With optB88-vdW, we obtain for Al$_{2}$TiO$_{5}$ (space group Cmc2$_{1}$) (under uniaxial strain of +1% in the [010] direction) a calculated band gap E$_{g}$ of 3.3 eV.
Calculations on B-Nb$_{2}$O$_{5}$ (-1.5% uniaxial deformation along [100], cell otherwise fixed) with DFT (PBE) yield a CBM effective mass of 1.21 mₑ. When Nb2O5 (α) is measured, the electron mass is 4 m_e (oxygen-deficient, n-type, Seebeck effect).
Calculations on CaMnF4 (space group I4/mcm) (-1.2% biaxial strain in the (001) plane) with PBEsol+U yield a magnetization M of 0.8 μB/atom.
Calculations on HfZr$_{2}$GeO$_{8}$ (space group P-4m2) with DFT (PBEsol) yield a hole effective mass m$_{h}$* harmonically averaged over directions of 1.313 mₑ.
With PBE+D3(BJ), we obtain for W$_{4}$Se$_{7}$Te (space group P3m1) (under biaxial strain of -3.6% in the (0001) plane, other dimensions fixed) (remark: without LO-TO splitting) a maximum zone-center phonon frequency (no LO-TO splitting) of 313 cm⁻¹.
Calculations on InSn (space group P63/mmc) with revPBE yield a formation energy from the elements of 0.1 eV atom⁻¹.
With PET-OMAD-S (machine-learned potential), we obtain for zinc-blende SiGe (space group F-43m) a mean atomic volume of 21 Å3/atom.
With DFT (PBEsol), we obtain for Cs$_{4}$TiGeCl$_{12}$ (space group R-3m) a formation energy from the elements of -1.7 eV atom⁻¹.
Calculations on SiO2 (space group P6222) (at 9 GPa) with rigid-ion Morse (force field) yield a mean atomic volume of 13 Å3/atom. In the lab, SiO2 (P6222) at ambient pressure shows a volume of 13.23 Å³/atom (diffraction).
Calculations on WMoO$_{6}$ (space group P4cc) (biaxial ε$_{∥}$ = -2.25%, (001) plane) with mBJ yield a hole effective mass m$_{h}$* harmonically averaged over directions of 1.195 mₑ.
Calculations on Suzuki phase Li$_{6}$MgBr$_{8}$ with HSE06@PBE yield a calculated band gap E$_{g}$ of 6.0 eV.
Calculations on CsKMgSe$_{2}$ (space group P-4m2) (under an applied pressure of 3 GPa) with DFT (r2SCAN) yield a mean atomic volume of 31 Å3/atom.
With SCAN, we obtain for WNbO$_{4}$ (space group Cmmm) (-1.5% uniaxial deformation along [010], cell otherwise fixed) a density of states within about 0.2 eV of the Fermi energy of 0.457 states/eV per atom.
Calculations on Co$_{2}$Ni (space group Cm) (under uniaxial strain of +1% in the [001] direction) with EAM (force field) yield a mean atomic volume of 11 Å3/atom.
Calculations on Co$_{2}$PF (space group R-3m) (under an applied pressure of 2 GPa) with DFT (PBEsol) yield a density of states within about 0.2 eV of the Fermi energy of 0.675 states/eV per atom and an average band velocity magnitude at E$_{F}$ of 2.769 10⁵ m/s.
With PBE+D3(BJ), we obtain for Sn3S5Se (space group P3m1) (-0.75% biaxial strain in the (0001) plane) a calculated smallest valence-to-conduction band gap at the same k-point of 1.233 eV.
With PBE+U, we obtain for AgFeTaO$_{4}$ (space group P4$_{3}$22) a mean atomic volume of 13 Å3/atom.
Calculations on ZnSiAs$_{2}$ (space group P4/mmm) with DFT (PBEsol) yield a ρ$_{calc}$ of 6.007 g/cm^3, a ⟨d$_{NN}$⟩ of 2.810 Å, a cell length a of 3.415 Å, a lattice parameter c of 5.767 Å and a mean bond length between the As site and its 14 nearest neighbours of 2.995 Å. When ZnSiAs2 (chalcopyrite, I-42d) is measured, the density is 4.7 g/cm³.
Calculations on Ca$_{2}$CdZn$_{2}$O$_{5}$ (space group R3m) with DFT (PBE) yield a mean atomic volume of 16 Å3/atom.
Calculations on CsPbI$_{3}$ (space group Pm-3m) (at the lattice parameters of CsPbBr$_{3}$) with DFT (PBEsol) yield a calculated smallest valence-to-conduction band gap at the same k-point of 0.425 eV.
With DFT (PBE), we obtain for TaVO5 (space group Pmn21) (+3% biaxial strain in the (100) plane) a cell length a of 3.672 Å, a lattice parameter b of 4.100 Å, a lattice parameter c of 12.85 Å, a ρ$_{calc}$ of 5.353 g/cm^3, a ⟨d$_{NN}$⟩ of 1.781 Å and a minimum first-shell coordination distance d$_{min}$ of Ta of 1.810 Å.
With DFT (PBE), we obtain for InGa$_{3}$Se$_{3}$S (space group P3m1) a calculated band gap E$_{g}$ of 0.6 eV.
Calculations on Cd$_{3}$ZnSe$_{4}$ (space group P3m1) (under uniaxial strain of +3% in the [11-20] direction) with PET-MAD-S 1.6 (machine-learned potential) yield a mean atomic volume of 28 Å3/atom.
Calculations on Al2GeSiO7 (space group Cm) with DFT (PBEsol) yield a softest optical mode frequency at q = 0 (negative if unstable) of -46.07 cm⁻¹.